Simulation summary

Cd3MnTe4 (Pmm2, no. 25) by PBEsol -> maximum spin magnetic moment on a single atom 4.098 μ_B
ordered Ga1.5Al0.5O3 (Cm, no. 8), Pb_Ga (site 2 of 3), substituted fraction x = 1/9 by PBE -> maximum spin magnetic moment on a single atom 0.174 μ_B
MnSO4 (Cmcm) by LDA+U -> maximum spin magnetic moment on a single atom 4.539 μ_B; vs measured: ordered moment 4.8 μB (for Mn, at 4.2 K, by neutron diffraction, on a polycrystal)
Be5ZnO6 (Cm, no. 8), neutral V_Be (site 5 of 5), 36-atom simulation cell by LDA -> maximum spin magnetic moment on a single atom 0.244 μ_B